Simulation summary

Mg3Pt12Sb (space group P4/mmm) by r²SCAN -> plasma energy in r2SCAN 4.10 eV, resistivity at 300 K of a square wire 8 nm wide in r2SCAN 37.4 μΩ cm, phonon-limited resistivity at 77 K by Ziman's formula in r2SCAN 6.75 μΩ cm, Drude lifetime of the electrons at 300 K 8.8 fs, rise of the phonon-limited resistivity with temperature at 300 K in r2SCAN 0.346 % per K, ratio of the highest to the lowest resistivity by direction in r2SCAN 2.21
α-copper(I) tetrachloroaluminate by r2SCAN+rVV10 -> volume 23.4 Å³ per atom [expt.: CuAlCl4 (Pna21): volume = 25.06 Å³/atom (293 K, diffraction)]
orthorhombic ZnSnN2 (space group Pna21) by r²SCAN -> lattice thermal conductivity along c at 300 K by the Boltzmann equation in r2SCAN 46.81 W/(m K)
BaSrTa2O7 (space group Immm) by r²SCAN -> Debye mean of the sound speeds 3.50 km/s, highest sound speed in any direction 6.89 km/s, lowest sound speed in any direction 2.49 km/s, acoustic impedance of a polycrystal 41.2 MRayl, least lattice thermal conductivity at 300 K by Cahill's model 0.99 W/(m K)
SmNbB4 (space group P6/mmm), (11-24) facet by r²SCAN -> work function 3.43 eV
CaMnO2 (space group R-3m), (10-14) facet by r²SCAN -> ionization potential 3.08 eV
Y2Pd7Al12 (space group P-6) by r²SCAN -> net magnetic moment 0.00 μB per atom
BaMn2O4 (space group Pbcm) by r2SCAN+U (remark: without LO-TO splitting) -> highest zone-center phonon frequency 703 cm⁻¹
NaLaSiO4 (space group Pnma) by HSE -> calculated band gap 6.06 eV
Ho2CdH2 (space group I4/mmm) by r²SCAN -> formation energy -0.66 eV per atom
Na2ZrTe3 (space group C2/m) by r²SCAN -> volume 30.1 Å³ per atom
AsTe (space group Fm-3m) by r2SCAN+rVV10 -> width of the hyperbolic range of photon energy 0.00 eV, chroma C* 1, lightness L* 97.6, redness a* 1, yellowness b* 0.0, least plasma energy over polarisations 11.31 eV